Computed values

At the DFT-PBEsol level, Au4Ag3CdIn (P-1) (P-1 order with 100% unlike pairs) shows a formation energy from the elements of -0.13 eV per atom. At the DFT-PBEsol level, Cs₄Ag₂PAs (#38) (remark: without LO-TO splitting) shows a highest Γ-point phonon frequency of 287 cm-1. According to DFT-r2SCAN, NpAsTe (#129) (+3% uniaxial strain along [001]) has a magnetization M of 1.19 Bohr magnetons per atom. At the DFT-r2SCAN level, PuCd₃ (#221) (remark: not the ground state) shows a near-Fermi-level density of states (DOS, window half-width ≈ 0.4 eV) of 1.657 states/eV per atom and a maximum atom-resolved spin moment of 5.574 Bohr magnetons. According to DFT-PBEsol, BaLiPt (P4/nmm) (remark: doubtful) has a near-Fermi-level density of states (DOS, window half-width ≈ 0.2 eV) of 0.479 states/eV per atom. At the mBEEF level, Ca₄Mg₂As₂BiSb (#8) (remark: doubtful: it includes the strain energy of another functional's geometry) shows a formation energy from the elements of -1.02 eV per atom. At the DFT-PBEsol level, Ag3Au5Al6 (Amm2) (at 7.5 GPa) (remark: doubtful) shows a near-Fermi-level density of states (DOS, window half-width ≈ 0.4 eV) of 0.183 states/eV per atom. At the DFT-HSE06 level, Sr₃As₂ (tristrontium diarsenide) (#71) shows a calculated VBM–CBM gap of 0.61 eV. At the DFT-PBEsol level, Al4SnSiSe2 (I-4) shows a hole effective mass (harmonic mean over directions) of 0.474 m0. According to DFT-PBEsol, PbGe2Se2Te (P3m1) has a formation energy from the elements of -0.26 eV per atom. At the DFT-r2SCAN level, Mg₆MnAs₂ (#143) (remark: doubtful) shows a cell volume per atom of 20.6 A^3/atom. According to DFT-HSE06, α-tellurium(IV) oxide (#92) (+3% biaxial strain in the (001) plane, other dimensions held) has a calculated E_g (direct) of 4.064 eV, a hole effective mass (harmonic mean over directions) of 5.015 m0, a median optical transition energy of 7.791 eV, an energy relative to the unstrained structure of 4.856 meV/atom and an average in-plane stress (σ_xx + σ_yy)/2 (tensile > 0) of 1.985 GPa. When unstrained TeO2 (alpha-TeO2 (paratellurite), P41212) is measured, the smallest direct gap is 3.79 eV (powder, diffuse reflectance spectroscopy). According to DFT-PBEsol, HfZr₃Pt₄Pd₈ (#139) has a near-Fermi-level density of states (DOS, window half-width ≈ 0.4 eV) of 0.461 states/eV per atom. At the OFR2 level, Y₂Pd₃ZnSi₄ (#115) (-1% biaxial strain in the (001) plane) shows a near-Fermi-level density of states (DOS, window half-width ≈ 0.2 eV) of 0.311 states/eV per atom and an average in-plane stress (σ_xx + σ_yy)/2 (tensile > 0) of -0.316 GPa. At the DFT-HSE06 level, Y2Pt4In3 (P-3m1) shows a calculated VBM–CBM gap of 0.00 eV. According to DFT-r2SCAN, Co₄NiAl₃ (#99) (+1.12% shear strain between [001] and [100]) has a magnetization M of 0.67 Bohr magnetons per atom. At the SevenNet-l3i5 (machine-learned potential) level, AgAlS₂ (silver aluminum disulfide) (#38) shows a cell volume per atom of 21.9 A^3/atom. Experimentally, AgAlS2 (P3m1) has a volume of 18.14 Å³/atom (diffraction). According to r2SCAN+D3(BJ), VSeTe (#164) has a near-Fermi-level density of states (DOS, window half-width ≈ 0.4 eV) of 0.337 states/eV per atom, a DOS spin polarization near E_F of 24.72 % and a maximum atom-resolved spin moment of 1.259 Bohr magnetons. At the LDA (VWN) level, Cu₇Fe (#225) (remark: not the ground state) shows a magnetization M of 0.30 Bohr magnetons per atom. According to DFT-PBEsol, ScNi₃Si₂ (#191) has a cell volume per atom of 12.8 A^3/atom. At the r2SCAN+SOC level, Mg₃Cd₄Se₇ (#160) (on the lattice of Mg3Zn4Se7) shows an average electron effective mass of 0.18 m0. At the PET-OMAD-S+D3(BJ) (machine-learned potential) level, Mg₂Zn₃SeSTe₃ (#20) shows a formation energy from the elements of -0.61 eV per atom. According to DFT-PBEsol, AgAlSnS₄ (#5) has a cell volume per atom of 23.1 A^3/atom. According to DFT-r2SCAN, Au₂CuBi (#123) has a cell volume per atom of 19.2 A^3/atom. According to LAK, AgZn5 (F-43m) (remark: doubtful: it includes the strain energy of another functional's geometry) has a formation energy from the elements of 0.07 eV per atom. According to DFT-HSE06, MgCd₅S₆ (#21) has a calculated E_g (direct) of 2.540 eV and a hole effective mass (harmonic mean over directions) of 0.428 m0. According to DFT-r2SCAN, a two-dimensional crystal of TiCl₃ (titanium(III) chloride) has a maximum atom-resolved spin moment of 0.885 Bohr magnetons. At the TPSS level, calcite-type AlBO3 (R-3c) shows an average electron effective mass of 0.96 m0. According to DFT-HSE06, MnCu₃Te₄ (#215) has a calculated VBM–CBM gap of 0.00 eV. According to DFT-PBEsol, HfMnRhFe (P4/nmm) has a near-Fermi-level density of states (DOS, window half-width ≈ 0.4 eV) of 0.871 states/eV per atom, a DOS spin polarization near E_F of 47.23 %, a maximum atom-resolved spin moment of 3.150 Bohr magnetons and a ΔE relative to the F4̄3m configuration of 49.68 meV/atom. At the DFT-PBEsol level, Hf3VCo4 (P4/mmm) shows a magnetization M of 0.50 Bohr magnetons per atom. At the r2SCAN+SOC level, Hf₂RuGe₂ (#127) shows a formation energy from the elements of -0.73 eV per atom.